Simulation summary

## rhombohedral FeCo (R-3m, no. 166)
PBE results
average DOS within approximately ±0.2 eV of the Fermi level: 1.220 states/eV per atom
mean carrier speed at the Fermi energy: 2.771 10⁵ m/s
spin polarization near the Fermi level: -34.53 %
largest atomic spin magnetic moment: 2.388 μ_B
lab value: FeCo (Pm-3m): ordered moment = 2.8 μB (for Fe, ordered alloy, approximate, neutron diffraction and magnetization)

## monoclinic NbBiO4 (P2/m, no. 10), on the lattice of BiVO4
LAK results
calculated Eg^dir: 1.434 eV
lab value: NbBiO4 (P-1): optical gap = 3.36 eV (at an unstated temperature, by diffuse reflectance, on a polycrystal)